C15 Pt₂Pr was studied in r2SCAN+D4, where its cell volume per atom equals 19.5 Å3/atom. Measurements on it find a volume of 19.09 Å³/atom (diffraction).
Within r2SCAN+D3, CaSnO3 (Pnma) is found to have a cell volume per atom of 12.2 Å3/atom. Experimentally, CaSnO3 (Pnma) has a volume of 12.42 Å³/atom (diffraction).